Crystal	Space group	Case	Functional	Remark	Result	experiment
weberite-type Na₂NiCrF₇	-	(001) plane strained biaxially by -1.5%	SevenNet-l3i5+D3(BJ) (machine-learned potential)	-	volume 12.5 Å³/atom	unstrained Na2NiCrF7 (Imma): volume = 12.37 Å³/atom (diffraction)
tetragonal Ca₃Sc₂O₆	I4/mmm	-	WC	-	hole mass (harmonic mean over directions) 1.191 m_e	-
rhombohedral Ba₃ZnSe₄	R3̄c	-	GGA-PBEsol	-	volume 31.3 Å³/atom	-
trigonal HfSnO₄	P3̄m1	-	r2SCAN+D3(BJ)	-	density 7.407 g/cm³; mean distance to the nearest neighbour 2.091 Å; lattice constant a 3.206 Å; lattice constant c 18.20 Å; mean distance from the O site to its 3 nearest neighbours 2.091 Å	-
tetragonal Bi₂Sc₂O	P4/mmm	at p = 8 GPa	HSE	-	density of states within about 0.2 eV of the Fermi level 0.362 states/eV per atom	-
Pd4Co5	I4/mmm	no spin	MS-PBEl	-	volume 12.2 Å³/atom	-
rhombohedral WTi₂Si₂C₅	R3m	at p = 7.5 GPa	GGA-PBEsol	-	density of states within about 0.2 eV of the Fermi level 0.326 states/eV per atom	-
tetragonal VW₄Ge₃	I4/mcm	(001) plane strained biaxially by +1.5%	SevenNet-0 (machine-learned potential)	-	energy relative to the unstrained cell 5.838 meV/atom; mean in-plane stress, positive in tension 4.206 GPa	-
monoclinic C (carbon)	C2/m	uniaxially strained by -1% along [100]	GGA-PBEsol	-	volume 6.0 Å³/atom	unstrained C (Fd-3m): volume = 5.67 Å³/atom (diffraction)
orthorhombic MoNiAg₂Al₆	Amm2	uniaxial ε_[100] = -3%, ε⊥ = 0	r²SCAN	-	mean distance to the nearest neighbour 2.568 Å; shortest distance from Al to its first shell of neighbours 2.466 Å; longest distance from Al to its first shell of neighbours 3.180 Å	-
BiInSe2Te	R-3m	-	mBEEF	doubtful: it includes the strain energy of another functional's geometry	energy of formation -0.32 eV/atom	-
Cs3KRb2Se6	Imm2	-	SevenNet-l3i5 (machine-learned potential)	-	lowest optical phonon at the zone centre (negative if imaginary) 34.17 cm⁻¹	-